Calculated properties

compound; symmetry; system; method; remark; result; measured
Y₂Li₂In; P4/mbm; -; DFT-HSE06; -; calculated bandgap energy 0.00 eV; -
aluminium nitride; F-43m; +4.5% shear strain between [110] and [001]; DFT (LDA); -; "orientationally averaged effective hole mass (harmonic average) 0.692 m_e; strain energy 12.23 meV per atom; shear stress σs 8.523 GPa"; -
orthorhombic strontium tin oxide; Pnma; +3.6% shear strain between [001] and [010]; OFR2; -; calculated bandgap energy 2.12 eV; unstrained SrSnO3 (Pnma): optical gap = 4.1 eV (roughly, an indirect gap, at an unstated temperature)
CH₃BrClF; Pnma; -; HSE06+D3(BJ); -; calculated bandgap energy 4.32 eV; -
Fe4As3PSe4; P-1; P-1 order with 50% unlike pairs; SCAN+rVV10; doubtful: it includes the strain energy of another functional's geometry; E_form -0.29 eV atom⁻¹; -
Ba₄Pd; Pm-3m; -; DFT-HSE06; -; atomic volume 54.5 Å3/atom; -
Mo2TiPtSe8; P2/m; at 2 GPa; rev-vdW-DF2; -; atomic volume 20.2 Å3/atom; -
Au₃Ga₃Se₄Te₂; -; 2D form; DFT-PBEsol; doubtful; work function Φ 5.22 eV; -
CoTiF6; Fm-3m; -; DFT-HSE06; -; highest spin moment of any atom 2.792 Bohr magnetons; -
VCo₄Al₃; P4/mmm; -; LDA+SOC; -; "mean density of states in a window of roughly ±0.2 eV centred on EF 0.986 states/eV per atom; highest spin moment of any atom 0.353 Bohr magnetons; maximum absolute m_orb over all atomic sites 0.009 Bohr magnetons"; -
Fe3Sn; P63/mmc; +1% biaxial strain in the (10-10) plane, other dimensions held; HSEsol; -; calculated bandgap energy 0.00 eV; -
PbSn2Cd2Te5; I4mm; on the lattice of PbSn2Zn2Te5; DFT-r2SCAN; -; mean density of states in a window of roughly ±0.2 eV centred on EF 0.111 states/eV per atom; -
Fe₆GaGe; P-6m2; -2% biaxial strain in the (0001) plane; PBEsol+DMFT; -; "long-time d-shell moment in the paramagnet (maximum over sites) 1.540 Bohr magnetons; largest instantaneous d-electron local moment 2.216 Bohr magnetons; quasiparticle mass enhancement 3.907"; -
copper aluminium disulphide; R-3m; -; DFT-HSE06; -; "crystal density 3.445 g/cm^3; mean nearest-neighbour (NN) spacing 2.217 Å; unit cell dimension a 3.543 Å; unit-cell parameter c 20.57 Å; mean bond length between the Cu site and its 2 nearest neighbours 2.153 Å"; CuAlS2 (I-42d): density = 3.45 g/cm³
C₆H₈N₂O₂; P2₁/c; -; HSE06+D3; -; "minimum distance from C to its nearest neighbors 1.082 Å; first-shell C bond distance (max.) 1.476 Å"; -
C10H24Cu2N4O8; P-1; -; r2SCAN+D3(BJ); not the ground state; magnetic moment per atom 0.04 Bohr magnetons per atom; -
UAs; Pm-3m; -; DFT-PBEsol; -; E_form -0.46 eV atom⁻¹; UAs (Fm-3m): formation enthalpy = -234.3 kJ/mol (298 K)
Cr₃MnSe₈; R-3m; -1.5% biaxial strain in the (0001) plane; r2SCAN+rVV10; -; "mean density of states in a window of roughly ±0.4 eV centred on EF 0.427 states/eV per atom; spin polarization P close to the Fermi level 56.35 %; highest spin moment of any atom 3.293 Bohr magnetons; strain energy 3.346 meV per atom; mean in-plane stress σ∥ (positive = tensile) -1.649 GPa"; -
KPbF3; Pm-3m; -; TPSS; -; atomic volume 22.5 Å3/atom; -
MnPtO₄; C2/m; -; BEEF-vdW; -; atomic volume 12.4 Å3/atom; -
CsAuO; I4/mmm; -; CAM-B3LYP; -; "calculated Eg^dir 5.331 eV; G_VRH 9.30 GPa; E_Hill 24.81 GPa; elastic constant C11 43.05 GPa; elastic constant C12 16.88 GPa; elastic constant C13 15.70 GPa"; -
MnCoZn₂; I4/mmm; -; DFT-PBEsol; -; atomic volume 12.2 Å3/atom; -
CN; Pnnm; at 8 GPa; PET-OMAD-S+D3(BJ) (machine-learned potential); -; atomic volume 5.9 Å3/atom; -
Nb4V2Mo3; P-3m1; +1% biaxial strain in the (0001) plane; DFT-PBEsol; -; atomic volume 15.8 Å3/atom; -